Computed values

- BaClPSn (No. 160): PET-OMat-S (machine-learned potential) bulk modulus 12 GPa
- Hf3N5W2 (No. 166): MACE-MPA-0 (machine-learned potential) bulk modulus 283 GPa
- ordered Rh3Ge0.5Si0.5 (No. 123): PET-OMat-S (machine-learned potential) bulk modulus 223 GPa
- FeMn (No. 221): DFT-PBEsol bulk modulus 258 GPa
- rock-salt InN: DFT (LDA) bulk modulus 189 GPa [measured: bulk modulus 163 GPa (rock-salt, high-pressure phase, zero-pressure value, energy-dispersive XRD)]
- MgN2Si (No. 156): DFT-PBE bulk modulus 148 GPa [measured: MgN2Si (Pna21): bulk modulus 184 GPa (powder)]
- Pb6SeTe5 (No. 10): PET-MAD-S 1.6 (machine-learned potential) bulk modulus 40 GPa
- PY (No. 194): DFT-PBE bulk modulus 67 GPa